Computed values

Task: estimate the HSE06 result for a sheet of GeSe.
Answer: electron affinity 3.23 eV

Task: estimate the PBEsol result for hcp copper ((11-20) plane strained biaxially by +3%, remaining dimensions unchanged).
Answer: density of states within about 0.2 eV of the Fermi level 0.333 states/eV per atom and mean Fermi velocity 9.589 10⁵ m/s

Task: estimate the PBE result for a sheet of Ge2SSe3 (on the lattice of Hf2SSe3).
Answer: ionization potential 6.08 eV

Task: estimate the MACE-MPA-0 (machine-learned potential) result for Sc2GaN3 [#164] (with the lattice vectors of Sc2AlN3).
Answer: elastic constant C44 111.1 GPa, Poisson's ratio (Hill average) 0.268, longitudinal speed of sound in a polycrystal 8.799 km/s, transverse speed of sound in a polycrystal 4.952 km/s and elastic Debye temperature 748.9 K

Q: What does PET-OMat-S (machine-learned potential) give for FeCuBC [#38] (remark: not the ground state)?
A: The formation energy is 0.36 eV per atom.

Q: What does AM05 give for nickel trialuminide (NiAl3) [#65]?
A: The density of states within about 0.2 eV of the Fermi level is 0.402 states/eV per atom.

Task: estimate the AM05 result for PtCuAl3 [#156] (+2% equibiaxial strain in (0001)) (remark: doubtful).
Answer: energy relative to the unstrained cell 10.52 meV/atom

Q: What does PBEsol give for rhombohedral germanium monotelluride?
A: The lowest optical phonon at the zone centre (negative if imaginary) is 74.04 cm⁻¹.

Q: What does PBEsol give for CsRbCl2 [#123]?
A: The formation energy is -1.98 eV per atom.

Q: What does HSE06 give for OsRuAs4 [#10] (uniaxial strain ∥ [001]: -0.75%) (remark: doubtful: the step to a band edge, which was taken from another method's bands, may not hold here)?
A: The computed band gap is 1.17 eV.

Task: estimate the optB88-vdW result for InAlN2 [#8] (+2.4% equibiaxial strain in (100)).
Answer: computed smallest direct gap 1.074 eV
In the lab, Al0.5In0.5N (alloy, wurtzite, P63mc) shows an optical gap of 2.56 eV (film, sputtered on sapphire, degenerate n-type 10^20-10^21 cm-3, Burstein-Moss shifted).

Q: What does PBEsol give for CuInO3 [#160] (uniaxially strained by -2.4% along [0001], zero transverse strain)?
A: The computed band gap is 0.00 eV.

Q: What does LDA give for Ni2Cu5 [R-3m] (-1.2% biaxial strain in the (0001) plane)?
A: The strain normal to the (0001) plane is 0.863 %.

Task: estimate the GW (G₀W₀@PBE) result for zirconium orthosilicate (ZrSiO4) [#65].
Answer: computed band gap 3.21 eV
As measured, ZrSiO4 (amorphous) has a band gap of 6.0 eV.

Q: What does revPBE give for InGaPAs [#160] (with the lattice vectors of InAlPAs)?
A: The computed smallest direct gap is 0.208 eV.

Task: estimate the PBE result for SnSi3 [#115] ((110) plane strained biaxially by +2%, remaining dimensions unchanged).
Answer: energy relative to the unstrained cell 9.059 meV/atom and mean in-plane stress, positive in tension 3.000 GPa

Q: What does HSE06 give for PbTi3O8 [#65]?
A: The computed smallest direct gap is 2.509 eV.

Q: What does PBE give for Sr2NbZrO6 [#123]?
A: The density of states within about 0.2 eV of the Fermi level is 0.210 states/eV per atom.

Task: estimate the PBE+D3(BJ) result for WMoS4 [R3m] (+3% uniaxial strain along [11-20], other dimensions held).
Answer: computed smallest direct gap 1.389 eV
In experiments on unstrained WMoS4 (alloy, P63/mmc), the smallest direct gap is 1.92 eV (80 K, reflectance).

Task: estimate the PBEsol result for CaAgZn2 [#225].
Answer: volume 18.3 Å³ per atom

Task: estimate the PBE result for Mg2Zn3O5 [R-3m] (+2% uniaxial strain along [11-20], other dimensions held).
Answer: mean electron effective mass 0.24 electron masses

Q: What does PBEsol give for Ag3Cd [#194] (uniaxial strain ∥ [0001]: -1.5%)?
A: The density of states within about 0.2 eV of the Fermi level is 0.221 states/eV per atom, the energy relative to the unstrained cell is 1.832 meV/atom and the uniaxial stress, positive in tension is -1.901 GPa.

Q: What does rev-vdW-DF2 give for NbW3S8 [Pmm2]?
A: The density of states within about 0.4 eV of the Fermi level is 0.276 states/eV per atom.

Task: estimate the PBEsol result for Al2AsSb [#160].
Answer: lattice constant a 4.188 Å, lattice constant c 20.57 Å, density 3.995 g/cm³, mean distance to the nearest neighbour 2.518 Å, shortest distance from Al to its first shell of neighbours 2.466 Å and longest distance from Al to its first shell of neighbours 2.662 Å

Task: estimate the GW (G₀W₀@PBE) result for SnGeO4 [#119] (uniaxial strain ∥ [001]: -1.2%).
Answer: computed smallest direct gap 3.236 eV

Q: What does LDA give for cubic CsO4Cl [F-43m] (+1% uniaxial strain along [110], other dimensions held)?
A: The mean electron effective mass is 0.57 electron masses.

Q: What does PET-OMat-S (machine-learned potential) give for TiNbNi4Al2 [#123]?
A: The bulk modulus is 172 GPa.

Task: estimate the PBE+D3(BJ) result for W4Se5Te3 [#156] (+1.5% equibiaxial strain in (0001)).
Answer: volume 21.9 Å³ per atom

Task: estimate the PBE result for Zr2SnTiO8 [#121] (remark: doubtful: the cell is unstable against strain in DFT).
Answer: elastic constant C11 365.1 GPa, elastic constant C12 137.5 GPa, elastic constant C13 90.57 GPa, elastic constant C33 213.2 GPa and elastic constant C44 10.75 GPa

Task: estimate the PBEsol result for MnTe [Fm-3m] (+1.5% biaxial strain in the (111) plane) (remark: not the ground state).
Answer: density of states at the Fermi level 0.728 states/eV per atom, mean Fermi velocity 5.241 10⁵ m/s, spin polarisation near the Fermi level -33.71 %, largest spin moment on one atom 3.926 μB, energy relative to the unstrained cell 2.624 meV/atom and mean in-plane stress, positive in tension 1.240 GPa
When unstrained MnTe (NiAs type, P63/mmc) is measured, the ordered moment is 5 μB (for Mn).

Q: What does r2SCAN give for rutile GeO2 [P42/mnm] (at 5 GPa)?
A: The computed smallest direct gap is 2.475 eV.
Measurements on GeO2 (rutile, P42/mnm) at ambient pressure find a band gap of 4.68 eV (10 K, optical absorption).

Q: What does SevenNet-0 (machine-learned potential) give for LuF3 [P-3m1] (-1.2% uniaxial strain along [0001])?
A: The volume is 13.6 Å³ per atom.